Computed values

r²SCAN gives Sr4TiTa3O12 (P4/mmm) an E_f of -3.23 eV per atom. MS2 predicts that KBeZn12 (Fm-3c) has an E_f of -0.06 eV per atom. r²SCAN gives CoNi3Si8 (Cmmm) an E_f of -0.40 eV per atom. r2SCAN+U gives Cr2O3 (Pbcn) an E_f of -2.33 eV per atom. Measurements on Cr2O3 (R-3c) find a formation enthalpy of -1139.7 kJ/mol (298 K). r²SCAN gives Li12Ca2La2Te3 (R-3m) an E_f of -0.54 eV per atom. r²SCAN gives Zr3B4P (P-6m2) an E_f of -1.07 eV per atom. r²SCAN gives Sc3Pt2AuSnSb2 (P3m1) an E_f of -1.15 eV per atom. r²SCAN gives CuSi2P3 (Cc) an E_f of -0.28 eV per atom. HSE predicts that Ti4Ge3SiO16 (P-42m) has an E_f of -2.52 eV per atom. r2SCAN+rVV10 gives TmCuZnS3 (R3m) an E_f of -1.40 eV per atom. r²SCAN predicts that LaOSe (P21/c) has an E_f of -2.78 eV per atom. r²SCAN predicts that Mg2CoGaGe2 (Pccm) (non-spin-polarized) has an E_f of -0.10 eV per atom. r2SCAN+U gives WMoO6 (R3) an E_f of -2.03 eV per atom. r²SCAN predicts that Cu6Be6Zn (I4/mmm) has an E_f of -0.10 eV per atom. HSE gives AgCuSc2Te4 (R3m) an E_f of -0.97 eV per atom. r2SCAN+U gives MgNiPt2O6 (R3) an E_f of -1.28 eV per atom. r2SCAN+U predicts that VOF (I4/m) has an E_f of -2.81 eV per atom. r²SCAN gives LiTaN2 (I-42d) an E_f of -1.16 eV per atom. r2SCAN+rVV10 gives Cs2TlAs7 (P212121) an E_f of -0.31 eV per atom. r²SCAN predicts that TiSnO4 (I41md) has an E_f of -2.55 eV per atom. r2SCAN+rVV10 predicts that Na2SrCaHg2Bi2 (I-42d) has an E_f of -0.69 eV per atom. HSE predicts that Bi2WO6 (Aea2) has an E_f of -1.65 eV per atom. In the lab, Bi2WO6 (Pca21) shows a formation enthalpy of -1441 kJ/mol (oxide-melt solution calorimetry). r²SCAN gives AgAuZn2 (P21) an E_f of -0.14 eV per atom. HSE predicts that Pb2ZrO6 (Cmmm) has an E_f of -1.67 eV per atom. r²SCAN predicts that PtTiO4 (Pnma) has an E_f of -1.89 eV per atom. r²SCAN predicts that Pb4Bi2Te (R-3m) has an E_f of -0.12 eV per atom. r²SCAN predicts that CuZn2GaSe4 (I-4) has an E_f of -0.71 eV per atom. HSE gives SrCaB12O8N8 (Pc) an E_f of -2.01 eV per atom. HSE predicts that WO3 (P-3c1) has an E_f of -2.12 eV per atom. Experimentally, WO3 (P21/c) has a formation enthalpy of -199 kcal/mol. r2SCAN+U predicts that LaGdCuTiO6 (P21/m) has an E_f of -3.11 eV per atom. GGA-PBEsol predicts that Hg2Mo2O7 (P-1) has an E_f of -1.50 eV per atom. vdW-DF-cx gives GeSeS (P42mc) an E_f of -0.24 eV per atom.